Calculated properties

| Formula | Space group | Case | Method | Remark | Result | measured |
|---|---|---|---|---|---|---|
| Al₂PSb | R3m, No. 160 | (0001)-plane biaxial strain: +2%, cell clamped out of plane | DFT (PBEsol) | - | lowest Γ-point phonon frequency excluding acoustic modes (imaginary reported as negative) 72.89 1/cm | - |
| GeO2 | C2/c | +1.6% biaxial strain in the (001) plane, other dimensions held | PBE0@PBE | - | calculated band gap E_g 5.93 eV | unstrained GeO2 (rutile, P42/mnm): band gap 4.68 eV (10 K, optical absorption) |
| AlB₃N₄ | P6̄m2, No. 187 | pressurized to 0.5 GPa | optB86b-vdW | - | atomic volume 10.5 Å³ per atom | - |
| MgNiO₂ | R3̄m, No. 166 | - | DFT (PBEsol) | - | largest on-site spin moment 1.534 Bohr magnetons | - |
| Cd₃SSe₅Zn₃ | P3m1, No. 156 | - | DFT (PBEsol) | - | K_0 58 GPa | - |
| monoclinic HfO2 | P21/c | - | WC | doubtful | harmonic average of the effective mass of holes over crystal directions 2.401 m_e | - |
| CdIrLi₂ | F4̄3m, No. 216 | using the Li₂IrGa cell parameters | PET-OMAD-S (machine-learned potential) | - | lowest Γ-point phonon frequency excluding acoustic modes (imaginary reported as negative) 202.9 1/cm | - |
| BrMgPV | P4/mmm, No. 123 | - | DFT (PBEsol) | - | total magnetic moment per atom 0.00 μ_B/atom | - |